Calculated properties

When PtNiGeSi in Pm is calculated with SCAN, the volume per atom is 13.9 Å^3/atom.
We ran r²SCAN on rubidium hexafluorotitanate(IV) (Rb2TiF6) in P-3m1 and found that its volume per atom is 15.9 Å^3/atom.
When ditantalum pentoxide (Ta2O5) in Cmmm (ε_biax = -0.5% in the (001) plane) is calculated with GGA-PBEsol, the volume per atom is 13.7 Å^3/atom. Experimentally, unstrained Ta2O5 (Pmmm) has a volume of 12.73 Å³/atom (diffraction).
When Ga2InN3 in I-4m2 (uniaxial strain ε = +2% along [001]) is calculated with GFN1-xTB (tight binding), the volume per atom is 14.3 Å^3/atom.
We ran MACE-MPA-0 (machine-learned potential) on Au2Ca2Pb in P4/mbm (uniaxial strain ε = +2% along [110]) and found that its volume per atom is 25.9 Å^3/atom. Experiment gives unstrained Au2Ca2Pb (P4/mbm) a volume of 24.72 Å³/atom (293 K, diffraction).
We ran RPBE on CoGe2IrSi2 in R-3m and found that its volume per atom is 15.8 Å^3/atom.
We ran PET-OMat-S (machine-learned potential) on Ni3Sc in Pm-3m and found that its volume per atom is 12.7 Å^3/atom.
When cubic double perovskite GaO6SbSr2 is calculated with PET-OMAD-S (machine-learned potential), the volume per atom is 12.2 Å^3/atom.
We ran MACE-MPA-0 (machine-learned potential) on NbTi in Pmmn and found that its volume per atom is 17.7 Å^3/atom.
We ran PET-OMat-S (machine-learned potential) on CaF2-type nickel disilicide and found that its volume per atom is 13.3 Å^3/atom. Experimentally, it has a volume of 13.17 Å³/atom (diffraction).
We ran MACE-MPA-0 (machine-learned potential) on CoMnP in P-62m and found that its volume per atom is 11.2 Å^3/atom. In experiments on CoMnP (Pnma), the volume is 11.64 Å³/atom (diffraction).
When ScInN2 in P4/mmm is calculated with LAK, the volume per atom is 12.4 Å^3/atom.
When TiTaVSi6 in P2 (-3% biaxial strain in the (001) plane) is calculated with MACE-MPA-0 (machine-learned potential), the volume per atom is 13.2 Å^3/atom.
When CuInTe2 in C2/m (-0.5% biaxial strain in the (100) plane) is calculated with PBE+D4, the volume per atom is 24.4 Å^3/atom. Experiment gives unstrained CuInTe2 (I-42d) a volume of 29.33 Å³/atom (diffraction).
We ran rVV10 on rock-salt zirconium(III) nitride and found that its volume per atom is 12.4 Å^3/atom. Measurements on ZrN (Fm-3m) find a volume of 11.99 Å³/atom (diffraction).
We ran GGA-PBE on Al6Se7 in P21/m and found that its volume per atom is 21.7 Å^3/atom.
When Co3PdSi4 in R3 (under 4 GPa) is calculated with GFN1-xTB (tight binding), the volume per atom is 12.0 Å^3/atom.
We ran WC on Cl5Li2Lu in I4/m (uniaxial strain ε = -1.5% along [110]) and found that its volume per atom is 22.4 Å^3/atom.
When ordered Sn0.5Si0.5O2 in Cmmm (ε_biax = +0.75% in the (010) plane) is calculated with GGA-PBEsol, the volume per atom is 10.1 Å^3/atom.
We ran GGA-PBEsol on CoSi2V in Pmmm and found that its volume per atom is 11.5 Å^3/atom.
When Mo2NbW in P2/m (ε_biax = +1% in the (001) plane) is calculated with GGA-PBE, the volume per atom is 16.6 Å^3/atom.
When silver cobaltite (AgCoO2) in R-3m is calculated with r²SCAN, the volume per atom is 10.4 Å^3/atom.
When ordered MoS0.25Se0.25Te1.5 in P3m1 (ε_biax = -1.6% in the (0001) plane) is calculated with rev-vdW-DF2, the volume per atom is 23.1 Å^3/atom.
When NaCl-type yttrium monosulphide (under 4.5 GPa) is calculated with GGA-PBEsol, the volume per atom is 19.5 Å^3/atom. In the lab, YS (Fm-3m) at ambient pressure shows a volume of 20.65 Å³/atom (diffraction).